Calculated properties

compound & space group & case & method & remark & result & expt. \\
\hline
double perovskite InNaCs$_{2}$Cl$_{6}$ & - & -0.8% (001) biaxial strain & DFT (PBEsol) & - & density 3.583 g/cm³; mean distance to the nearest neighbour 2.763 Å; shortest distance from Cl to its first shell of neighbours 2.506 Å; longest distance from Cl to its first shell of neighbours 2.750 Å; strain normal to the (001) plane 0.421 % & - \\
Si$_{3}$Ge$_{3}$N$_{8}$ & Cc & +3.6% shear, axes [001] and [010] & DFT (PBEsol) & - & mean distance to the nearest neighbour 1.756 Å; shortest distance from Si to its first shell of neighbours 1.706 Å; longest distance from Si to its first shell of neighbours 1.774 Å & - \\
TiZrPb$_{2}$O$_{6}$ & P4/mmm & - & DFT (PBEsol) & - & elastic constant C13 106.6 GPa; elastic constant C33 315.4 GPa; elastic constant C44 78.34 GPa & - \\
TaP2VO10 & Amm2 & - & CHGNet 0.3.0 (machine-learned potential) & - & lowest optical phonon at the zone centre (negative if imaginary) -440.9 cm⁻¹ & - \\
MgSb$_{2}$ & Amm2 & - & DFT (PBEsol) & - & volume 25.7 Å³ per atom & - \\
alpha-GaPO$_{4}$ & - & +1.2% (0001) biaxial strain & HSE06@PBE & - & calculated band gap 6.25 eV & unstrained GaPO4 (P3121): band gap 7.1 eV \\
S & Pnnm & - & PET-OMAD-S+D3(BJ) (machine-learned potential) & - & volume 22.3 Å³ per atom & volume 26.05 Å³/atom (diffraction) \\
Mn$_{4}$LiO$_{8}$ & R-3m & -1% [0001] uniaxial strain & DFT (PBEsol) & - & largest spin moment on one atom 2.314 μB; energy relative to the unstrained cell 0.111 meV/atom; uniaxial stress, positive in tension -0.369 GPa & - \\
Zn$_{3}$CdMg$_{2}$Se$_{6}$ & P3m1 & +0.5% (11-20) biaxial strain & PBE0@PBE & - & calculated smallest direct gap 2.742 eV & - \\
ZnMg$_{2}$O$_{3}$ & P-3m1 & +2% [0001] uniaxial strain & DFT (PBE) & - & mean transverse strain -0.374 % & - \\
Al$_{3}$Y$_{2}$BN$_{6}$ & Cm & pressurized to 3 GPa & PET-OMat-S+D3(BJ) (machine-learned potential) & - & volume 11.8 Å³ per atom & - \\
TaWMoN3 & R3 & +3% biaxial strain in the (0001) plane & DFT (PBEsol) & - & energy relative to the unstrained cell 37.74 meV/atom; mean in-plane stress, positive in tension 18.96 GPa & - \\
ReMoSe$_{4}$ & - & sheet & WC & - & work function 4.29 eV & - \\
Hg$_{3}$BN$_{3}$ & P4/mmm & - & PET-OMat-S (machine-learned potential) & - & lowest optical phonon at the zone centre (negative if imaginary) 32.65 cm⁻¹ & - \\
Hg$_{2}$CdTe$_{3}$ & P3m1 & - & DFT (PBE) & - & lattice constant a 4.702 Å; lattice constant c 11.50 Å; density 6.761 g/cm³; mean distance to the nearest neighbour 2.875 Å & - \\
SnReTe4 & P-6m2 & - & rev-vdW-DF2 & - & density of states within about 0.2 eV of the Fermi level 0.719 states/eV per atom & - \\
Ag3PS4 & I-42m & - & DFT (PBE) & - & electron effective mass 0.19 electron masses & - \\
InScO$_{3}$ & Cm & - & r2SCAN meta-GGA & - & density 5.478 g/cm³; mean distance to the nearest neighbour 2.061 Å; lattice constant a 12.00 Å; lattice constant b 3.217 Å; lattice constant c 6.824 Å; β of the conventional cell 107.0 ° & - \\
Sr2SnNbO6 & P4/mmm & - & DFT-LDA & - & density of states within about 0.2 eV of the Fermi level 0.405 states/eV per atom & - \\
Fe$_{7}$Mn & P2/m & +3% (001) biaxial strain & DFT-LDA & - & density of states within about 0.2 eV of the Fermi level 1.099 states/eV per atom; spin polarisation near the Fermi level 42.16 %; largest spin moment on one atom 2.276 μB & - \\
Tl2SnPbI6 & P4/mmm & - & DFT (PBEsol) & - & lowest optical phonon at the zone centre (negative if imaginary) -43.37 cm⁻¹ & - \\
In2GaAlO6 (indium gallium aluminum oxide) & P-6m2 & - & PBE+D4 & - & electron effective mass 0.22 electron masses & - \\
InTlSb$_{2}$ & P4/mmm & - & r2SCAN meta-GGA & - & calculated band gap 0.00 eV & - \\
GaVS4 & Cmmm & at 6 GPa & DFT (PBEsol) & - & longest distance from Ga to its first shell of neighbours 2.448 Å; change in volume -6.084 % & - \\
NbTiSrBaO$_{6}$ & F-43m & - & SevenNet-l3i5 (machine-learned potential) & - & formation energy -2.94 eV per atom & - \\
InScGa$_{2}$O$_{6}$ & R3 & -1% (0001) biaxial strain & r2SCAN meta-GGA & - & energy relative to the unstrained cell 2.895 meV/atom; mean in-plane stress, positive in tension -4.253 GPa & - \\
TiNF & F-43m & lattice fixed to that of HfNF & GW (G₀W₀@LDA) & - & calculated band gap 2.38 eV & - \\
CsCl-type CsBr & Pm-3m & - & DFT (PBE) & - & calculated band gap 4.25 eV & band gap 7.18 eV \\
Bi$_{5}$SbTe$_{6}$ & P3m1 & +0.75% (0001) biaxial strain & HSE06@PBE & doubtful: the gap is so narrow that the bands may be crossed or inverted & calculated smallest direct gap 0.112 eV & - \\
B$_{2}$NP & P-6m2 & - & DFT-LDA & - & shear modulus (Hill average) 47.82 GPa; Young's modulus (Hill average) 123.0 GPa; elastic constant C11 475.0 GPa; elastic constant C12 243.5 GPa; elastic constant C13 1.60 GPa; elastic constant C33 30.51 GPa & - \\
α-Ge$_{3}$N$_{4}$ & - & -1% [0001] uniaxial strain & DFT (PBE) & - & electron effective mass 0.24 electron masses & - \\
Co$_{3}$FeGe$_{2}$O$_{8}$ & C2/m & - & r2SCAN meta-GGA & - & calculated gap between filled and empty bands at the mesh's k-points, which can be wider than the band gap (0 if under 0.1 eV) 0.00 eV & - \\